Computed values

[rSCAN] Sc2SbS (space group No. 187): volume = 22.0 Å³ per atom
[MACE-MPA-0 (machine-learned potential)] RbK2TaSe4 (space group I-42m): volume = 38.4 Å³ per atom
[DFT-PBEsol] Ta2AgAl (space group No. 139): volume = 16.6 Å³ per atom
[Stillinger-Weber (force field)] zinc-blende HgTe, +2% uniaxial deformation along [111]: volume = 33.9 Å³ per atom [lab value: unstrained HgTe (F-43m): volume 33.50 Å³/atom (diffraction)]
[DFT-r2SCAN] FeCuB2 (space group Imm2): volume = 9.0 Å³ per atom
[SevenNet-l3i5 (machine-learned potential)] D1a MoNi4: volume = 11.7 Å³ per atom [lab value: volume 11.66 Å³/atom (diffraction)]
[PET-OMat-S+D3(BJ) (machine-learned potential)] Sb3GaSe2S2Te2 (space group No. 8): volume = 26.7 Å³ per atom
[optPBE-vdW] YCO (space group C2/m): volume = 14.4 Å³ per atom